HfTiO4 (space group I-4m2, tetragonal), -1% uniaxial strain parallel to [001] by PBE -> calculated lowest direct bandgap 2.476 eV
InScAl2Se6 (space group Cm) by HSEsol -> calculated lowest direct bandgap 1.858 eV
Sc2GaAlO6 (space group Cm, monoclinic), under 7.5 GPa by WC -> calculated lowest direct bandgap 4.047 eV
3C-SiC (space group F-43m), -3% biaxial strain in the (111) plane by GW (G₀W₀@PBE) -> calculated lowest direct bandgap 5.409 eV; vs measured: unstrained SiC (cubic, F-43m): smallest direct gap = 6.0 eV (300 K)
InGaAl2P4 (space group Pm, monoclinic) by GW (G₀W₀@PBEsol) -> calculated lowest direct bandgap 2.184 eV
rutile TiO2 (space group P4_2/mnm, tetragonal), +3% equibiaxial strain in (110), other strain components zero by HSE06 -> calculated lowest direct bandgap 3.330 eV; vs measured: unstrained TiO2 (rutile, P42/mnm): smallest direct gap = 3.2 eV
MgSn5O6 (space group P4mm, tetragonal) by PBE0@PBE -> calculated lowest direct bandgap 2.652 eV
InGaN2 (space group P3m1, trigonal), -0.5% uniaxial strain parallel to [11-20] by GW (G₀W₀@PBE) -> calculated lowest direct bandgap 0.860 eV; vs measured: In0.5Ga0.5N (alloy, wurtzite, P63mc): band gap = 1.75 eV (film, 295 K, optical absorption)